In experiments on LiTi2O4 (Fd-3m), the volume is 10.55 Å³/atom (diffraction).
Task: estimate the BEEF-vdW result for spinel LiTi₂O₄ [Fd3̄m].
Answer: mean atomic volume 10.8 A^3/atom

When Cd1 Ce1 Cs1 Se3 (Cmcm) is measured, the volume is 32.91 Å³/atom (153 K, diffraction).
Task: estimate the optB86b-vdW result for Cd1 Ce1 Cs1 Se3 [Cmcm].
Answer: mean atomic volume 32.6 A^3/atom